First-principles data

[DFT (PBE)] Cd2S2SeZn (#44): electron band mass = 0.11 m_0
[DFT (PBE)] LuO6Y3 (#146) (remark: doubtful): harmonic average of the effective mass of holes over crystal directions = 2.022 m_0
[PBE+D3(BJ)] Zr2VSnSe8 (P-3m1): mean density of states in a window of roughly ±0.4 eV centred on EF = 0.340 states/eV per atom, near-EF spin polarization = 53.85 %, largest local spin magnetic moment μ_spin = 1.360 μB
[DFT (PBEsol)] BaCaMn2Bi4 (P4mm), +2% biaxial strain in the (100) plane, other dimensions held (remark: not the ground state): calculated electronic band gap = 0.00 eV
[HSE06@PBE] ordered MgS0.5Se0.5 (#156): calculated electronic band gap = 3.67 eV
[rev-vdW-DF2] NbW3S7Se (P3m1), +1.6% uniaxial strain along [11-20], other dimensions held: calculated electronic band gap = 0.00 eV
[DFT (PBE)] TaNiAl2 (I4/mmm): volume per atom = 14.8 Å^3/atom
[PBE+D3(BJ)] ZnTe (F-43m): volume per atom = 28.2 Å^3/atom; vs lab value: volume = 28.22 Å³/atom (diffraction)
[DFT (PBEsol)] hcp Pd (#194): mean density of states in a window of roughly ±0.2 eV centred on EF = 2.307 states/eV per atom
[r2SCAN meta-GGA] CrHfN3Zr (#156): lattice constant a = 3.155 Å, c-axis length = 7.537 Å, density ρ = 9.296 g/cm^3, mean distance to the closest neighbouring atom = 2.182 Å
[DFT-LDA] CFe2O (#166): density ρ = 7.058 g/cm^3, mean distance to the closest neighbouring atom = 1.966 Å, lattice constant a = 2.855 Å, c-axis length = 13.96 Å, mean Fe-site bond distance (CN = 6) = 2.025 Å
[DFT (PBE)] HCrO2 (Pnma): density ρ = 4.253 g/cm^3, mean distance to the closest neighbouring atom = 1.401 Å, lattice constant a = 9.856 Å, lattice parameter b = 3.010 Å, c-axis length = 4.474 Å, mean Cr-site bond distance (CN = 6) = 2.007 Å; vs lab value: density = 4.286 g/cm³ (bracewellite, X-ray density), a = 9.86 Å (powder, X-ray diffraction, on the paper's own axes)
[HSE06@PBE] ordered W0.5Mo0.5O3 (#99), ε_biax = +2% in the (001) plane, all other strains zero: calculated min. direct gap = 1.764 eV
[rSCAN] CoFe3 (#25), in the Ru3Co lattice: mean density of states in a window of roughly ±0.2 eV centred on EF = 0.520 states/eV per atom, average band velocity magnitude at EF = 4.474 10⁵ m/s, near-EF spin polarization = -49.55 %, largest local spin magnetic moment μ_spin = 2.934 μB
[r2SCAN meta-GGA] NbTe4W, free-standing 2D crystal: mean density of states in a window of roughly ±0.2 eV centred on EF = 0.329 states/eV per atom
[HSE06 hybrid DFT] Mg6Se5Te (#156): calculated min. direct gap = 2.424 eV
[BLYP+D3] CaCu2O4 (#88), biaxially strained by -3% in the (001) plane (remark: doubtful): harmonic average of the effective mass of holes over crystal directions = 3.709 m_0
[PET-OMat-S (machine-learned potential)] NbW (#65), in the TaNb lattice: bulk modulus B = 180 GPa
[DFT (PBEsol)] Co2Cu (#164), biaxially strained by -2% in the (0001) plane: lattice constant a = 2.416 Å, c-axis length = 6.171 Å, density ρ = 9.655 g/cm^3, mean distance to the closest neighbouring atom = 2.396 Å, smallest first-neighbour distance of copper = 2.416 Å, maximum first-shell Cu–neighbour separation r_max = 2.536 Å
[DFT (PBEsol)] CoRu2Sn (#221): calculated electronic band gap = 0.00 eV
[vdW-DF-cx] FeNiPdPt (#160), biaxially strained by +1% in the (10-10) plane: magnetic moment = 0.99 μ_B/atom
[MACE-MPA-0 (machine-learned potential)] Ir4Li2ScTa (#166): volume per atom = 14.7 Å^3/atom
[rSCAN] Au4InAs (F-43m) (remark: doubtful): mean density of states in a window of roughly ±0.2 eV centred on EF = 0.352 states/eV per atom
[PBEsol+SOC] HfNbSe4, free-standing 2D crystal: E_vac − EF = 5.01 eV
[GW (G0W0 from PBE)] AuKO6Se (#149), at a pressure of 12 GPa: calculated min. direct gap = 3.087 eV
[PBE+D3(BJ)] BaO6PbSn2 (#25), at a pressure of 4 GPa: volume per atom = 14.1 Å^3/atom
[r2SCAN meta-GGA] MoPAs (Cmc21): volume per atom = 15.8 Å^3/atom
[HSE06@PBE] WSe3 (P-421m): calculated min. direct gap = 1.797 eV
[SevenNet-0 (machine-learned potential)] MgO3Sn (#140): volume per atom = 12.2 Å^3/atom
[HSE06@PBE] Lu2Ge2O5 (P-3m1), at 4.5 GPa: calculated min. direct gap = 1.783 eV
[CHGNet 0.3.0 (machine-learned potential)] ordered Ga0.5Al0.5Sb (#6), [010] axis strained uniaxially by +0.8%: volume per atom = 29.8 Å^3/atom
[PBEsol+D3] Cs2F6Si (#225): electron band mass = 0.45 m_0